Simulation summary

According to r²SCAN+rVV10, the monoclinic TaOI2Br (40-1) surface in No. 8 has a surface energy γ of 0.14 J m⁻².
According to r²SCAN+U, ZnCoFe4O8 in F-43m has a shear modulus μ of 74 GPa and an E of 195 GPa. In the lab, Co0.5Zn0.5Fe2O4 (alloy, Fd-3m) shows a Young's modulus of 164 GPa (polycrystal, sintered, measured density 5.19 g/cm3).
According to spin-polarised G0W0@r²SCAN (with r²SCAN+U's spin-orbit coupling added), orthorhombic lithium cuprate in No. 71 (start: r²SCAN) has a G0W0 quasiparticle band gap including spin-orbit coupling (r2SCAN starting point) of 3.13 eV, a CBM exchange splitting Δex (G₀W₀/r²SCAN + SOC) of 0.00 eV and a position of the lowest empty d state relative to the CBM from r²SCAN-based G₀W₀ with spin-orbit coupling of 0.00 eV.
According to r2SCAN meta-GGA, monoclinic SrW5Ge3 in No. 15 has a net magnetic moment μ of 0.00 Bohr magnetons per atom.
According to SCAN, ReO3-type calcium hexafluorozirconate has a net magnetic moment μ of 0.00 Bohr magnetons per atom.
At the r²SCAN+rVV10 level, NbMn2C2 in P-3 shows a ΔHf of 0.01 eV per atom.
At the HSEsol level, Fr2AgBiBr6 in Fm-3m shows a mean atomic volume of 35.4 Å³ per atom.
At the r²SCAN+rVV10 level, monoclinic Ag2TiSnO6 in No. 10 shows a computed smallest direct band-gap energy Eg,dir of 0.37 eV.
According to r²SCAN+DMFT at 600 K with a fixed double counting, Sr8V8O23 in I4/mmm (double counting: fixed, bands: r2scan, kelvin: 600) has a relative DMFT spectral weight of the magnetic ions at the poorer gap edge (taken as 0 for no gap or a gap set by a wide band) of 0.00 %.
According to HSEsol, orthorhombic silver orthovanadate in No. 33 has a mean atomic volume of 14.0 Å³ per atom. Measurements on Ag3VO4 (C2/c) find a volume of 14.58 Å³/atom (100 K, diffraction).
At the r2SCAN meta-GGA level, MnGeSi2N5 in P21/m shows a computed smallest direct band-gap energy Eg,dir of 1.96 eV.
According to r²SCAN+U, HfTi3O5 in Cm has a ΔHf of -2.92 eV per atom.
According to r²SCAN+U, rhombohedral Ga3MoO6 in No. 148 has a density of 6.52 g/cm3 and a decomposition energy ΔEd (compound minus competing phases) of 23 meV/atom.
At the r²SCAN+DMFT at 600 K with a fixed double counting level, tetragonal FeCoGa2 in No. 123 shows a relative DMFT spectral weight of the magnetic ions at the poorer gap edge (taken as 0 for no gap or a gap set by a wide band) of 0.00 %.
At the r2SCAN meta-GGA level, trigonal La2MnIrN4 in No. 152 shows a mean atomic volume of 14.4 Å³ per atom.
According to r²SCAN+rVV10, SiN2O7 in P-1 has a ΔHf of -1.03 eV per atom.
At the r2SCAN meta-GGA level, trigonal Sc2MoO6 in No. 162 shows a density of 3.90 g/cm3, a decomposition energy ΔEd (compound minus competing phases) of 235 meV/atom and an E_coh of 6.29 eV per atom.
According to r²SCAN+rVV10, CuPt-ordered GaSb0.5As0.5 in No. 160 has a shear modulus μ of 39 GPa and an E of 97 GPa.
At the r2SCAN meta-GGA level, rhombohedral Ba6Nb3Mo4O21 in No. 148 shows a ΔHf of -2.84 eV per atom.
According to r2SCAN meta-GGA, tetragonal LaNbSn2 in No. 139 has a net magnetic moment μ of 0.00 Bohr magnetons per atom.
At the r²SCAN+rVV10 level, hexagonal Nb3SbS6 in No. 189 shows a ΔHf of -1.09 eV per atom.
According to r²SCAN+rVV10, monoclinic La2GeTe4 in No. 11 has a mean atomic volume of 36.2 Å³ per atom.
According to rev-vdW-DF2, rhombohedral Sr2Sb2Te3 in No. 166 has a density of 4.82 g/cm3, a decomposition energy ΔEd (compound minus competing phases) of 154 meV/atom and a density of states at the Fermi level of 0.00 per eV per atom.
At the r2SCAN meta-GGA level, tetragonal Zr2AgSi in No. 139 shows a density of 7.05 g/cm3, a decomposition energy ΔEd (compound minus competing phases) of 300 meV/atom, an E_coh of 5.05 eV per atom and a density of states at the Fermi level of 0.51 per eV per atom.
At the r2SCAN meta-GGA level, triclinic LaPtNbO6 in No. 2 shows a computed smallest direct band-gap energy Eg,dir of 0.91 eV.
According to r²SCAN+rVV10, Ge5Se4S in Pnma has a computed energy gap of 0.83 eV.
At the r²SCAN+U level, La3Cu2O7 in Cmcm shows a shear modulus μ of 66 GPa and an E of 172 GPa.
At the r2SCAN meta-GGA level, triclinic Mg4TaN4 in No. 2 shows a ΔHf of -1.08 eV per atom.
At the r2SCAN meta-GGA level, tetragonal Sr2TiSiO6 in No. 123 shows a computed smallest direct band-gap energy Eg,dir of 2.57 eV.
At the r2SCAN meta-GGA level, tetragonal Mg2TaO4 in No. 141 shows a ΔHf of -2.80 eV per atom.
At the r2SCAN meta-GGA level, hexagonal BaCa2O3 in No. 194 shows a computed energy gap of 3.41 eV.
According to r2SCAN meta-GGA, FeGe2As in R3m has a net magnetic moment μ of 0.00 Bohr magnetons per atom.